(NH3OH)C3H2O2N9 (P1): calculated and measured properties

Volume: calculated: r²SCAN+rVV10 9.08 Å³/atom; r²SCAN+D3(BJ) 9.218 Å³/atom; HSE06+D3(BJ) 9.489 Å³/atom; rVV10 9.327 Å³/atom | expt.: 9.53 Å³/atom (296 K, diffraction)